1. PdNi3B2 (palladium nickel boride) (#42): HSE mean density of states in a window of roughly ±0.2 eV centred on EF 0.374 states/eV per atom
2. Al26TeP27 (#216): optPBE-vdW calculated highest occupied to lowest unoccupied eigenvalue gap 0.000 eV
3. Ga3Al2P3Sb2 (#8), neutral Cu_i defect, 30 atoms/cell: GGA-PBEsol calculated highest occupied to lowest unoccupied eigenvalue gap 0.000 eV
4. B4P3N (#44): DFT-LDA volume 14 Å3/atom
5. VPd2Cu (P4/mmm): DFT-LDA mean density of states in a window of roughly ±0.2 eV centred on EF 0.903 states/eV per atom
6. BaPd2SnSb (barium palladium tin antimonide) (#2): GGA-PBEsol mean density of states in a window of roughly ±0.4 eV centred on EF 0.519 states/eV per atom
7. CdAs2 (cadmium diarsenide) (#92): DFT-LDA calculated energy gap 0.6 eV [experiment: CdAs2 (I4122): band gap 1.0 eV (298 K)]
8. SrGeOSe2 (#19): r²SCAN calculated smallest valence-to-conduction band gap at the same k-point 2.906 eV [experiment: band gap 3.16 eV (UV-vis diffuse reflectance)]